First-principles data

With r2SCAN meta-GGA, we obtain for cubic perovskite silver tantalate an average volume per atom of 12.4 A^3/atom. In the lab, AgTaO3 (R3c) shows a volume of 12.10 Å³/atom (diffraction).
With r²SCAN+rVV10, we obtain for FeNi2Te4 (C2/m) an average volume per atom of 19.6 A^3/atom.